Crystal & Symmetry & Case & lab value & Functional & Remark & Result \\
\hline
H & I4/mmm & - & H2 (P63/mmc): highest zone-centre phonon 4150 cm⁻¹ (coherent Raman spectroscopy of the Q1(0) vibron) & r²SCAN+D3(BJ) & without LO-TO splitting & maximum zone-center phonon frequency (no LO-TO splitting) 4407 1/cm \\
ZnCN$_2$ & I$\bar{4}$2d & - & - & PBEsol & - & formation energy per atom -0.09 eV/atom \\
CrB-type YSi & Cmcm & +1.6% axial strain along [100] at fixed cross-section & - & r²SCAN & - & N(E) within ~0.2 eV of E$_F$ 0.479 states/eV per atom; avg. Fermi velocity v$_F$ 4.770 10⁵ m/s; energy difference ΔE with respect to the unstrained lattice 2.934 meV per atom; uniaxial tensile stress (negative in compression) 2.682 GPa \\
BaSrPtO3 & C2/m & - & - & PBEsol & - & formation energy per atom -2.08 eV/atom \\
hafnium platinum tin sulfide HfPtSn$_2$S$_8$ & C2/m & - & - & PBEsol & - & formation energy per atom -0.68 eV/atom \\
calcium beryllium selenide CaBeSe$_2$ & I$\bar{4}$2d & - & - & PBEsol & doubtful: the cell is unstable against strain in DFT & C$_{11}$ 125.3 GPa; C$_{12}$ 51.43 GPa; C$_{13}$ 37.00 GPa; C$_{33}$ 39.55 GPa; C$_{44}$ 21.17 GPa \\
Ca-Zr-Cu compound CaZrCu$_2$ & P4/mmm & - & - & PBEsol & - & wavenumber of the lowest-lying optical phonon at the Brillouin zone centre (negative if imaginary) 105.7 1/cm \\
copper oxide CuO & P4$_2$/mmc & constrained to the AgO lattice & unstrained CuO (monoclinic tenorite, C2/c): highest zone-centre phonon 633.5 cm⁻¹ (powder, in situ Raman) & r²SCAN & without LO-TO splitting & maximum zone-center phonon frequency (no LO-TO splitting) 332 1/cm \\